Zn$_{2}$MgS$_{3}$ [R3m], (11$\bar{2}$0)-oriented surface, 3.8 Å slab by DFT (PBEsol) -> computed smallest direct gap 3.255 eV
ordered Ge$_{0.5}$Si$_{0.5}$O$_{2}$ [C2] by PBEsol0 -> computed largest energy gap near the Fermi level 6.850 eV, computed energy of the lowest unoccupied state relative to the highest occupied state 6.850 eV
SnMgAs$_{2}$ [R3m], Te$_{As}$ (next to 3 Mg and 1 Sn), 1 out of 14 by DFT (PBEsol) -> substitution energy E$_{sub}$ -0.46 eV
ordered In$_{0.75}$Ga$_{0.25}$N [P3m1], C$_{N}$ (site 2 of 4), dopant: C, 25% by revPBE+D3(BJ) (remark: doubtful) -> total spin moment m$_{s}$ of the cell 0.271 Bohr magnetons, largest atomic spin magnetic moment 0.220 Bohr magnetons
Al$_{2}$NP [P3m1], (11$\bar{2}$0)-oriented surface, 7.0 Å slab by revPBE+D3(BJ) -> CBM depth below vacuum 3.76 eV
ordered RuGe$_{0.5}$Si$_{0.5}$ [P4/mmm], Cu$_{Ge}$, 1 out of 8 by PET-MAD-S 1.6 (machine-learned potential) -> substitution energy E$_{sub}$ 0.02 eV
GaInNAs [P3m1], (11$\bar{2}$0)-oriented surface, 7.6 Å slab by DFT-LDA (remark: doubtful: it includes the strain energy of another functional's geometry) -> γ$_{surf}$ 0.63 J m-2
NiAs-type CuSn, (10$\bar{1}$0)-oriented surface, 10.6 Å slab by DFT-LDA -> average nearest-neighbor distance 2.538 angstrom, geometric slab thickness excluding atomic radii 8.993 angstrom, smallest interatomic separation 2.464 angstrom
HfZr3O8 [Amm2], Y substituting for Zr (site 2 of 2), 1 in 6 by r2SCAN meta-GGA -> a 3.649 angstrom, b lattice parameter 7.240 angstrom, length of lattice vector c 10.40 angstrom, average bond length at the dopant site (4 nearest neighbors) 2.292 angstrom, ΔV/V (per-atom volumes) 2.101 %
Sn$_{3}$HfS$_{8}$ [P2/m], As$_{S}$ (site 2 of 4), dopant: As, 12.5% by HSE06 hybrid DFT -> computed energy of the lowest unoccupied state relative to the highest occupied state 0.000 eV
HfTe$_{5}$ [Cmcm], atomically thin sheet, 1-layer by r²SCAN+D3(BJ) (remark: doubtful: the k-mesh, or the interpolation on it, may be too coarse) -> cleavage energy E$_{cl}$ 0.28 J m-2
InS [R3m] by MACE-MPA-0+D3(BJ) (machine-learned potential) -> volume 27.0 Å^3/atom [lab value: InS (Pnnm): volume 23.29 Å³/atom (diffraction)]
ordered Na$_{2}$S$_{0.5}$Se$_{0.5}$ [P4/mmm], (101)-oriented surface, 11.5 Å slab by r2SCAN meta-GGA -> CBM depth below vacuum 1.35 eV
CdI2-type HfTe$_{2}$, Lu$_{Hf}$, dopant: Lu, 11.1% by rev-vdW-DF2 -> N(E) within ~0.4 eV of E$_{F}$ 0.194 states/eV per atom
Ni [Fm$\bar{3}$m], (111)-oriented surface, 16.3 Å slab by DFT (PBE) -> WF 5.05 eV [lab value: work function 5.2 eV ((111) face)]
Sn$_{8}$AuPd [C2], H$_{i}$ (q = 0), 30-atom supercell, referenced to the pure elements by SevenNet-0 (machine-learned potential) -> formation energy 0.53 eV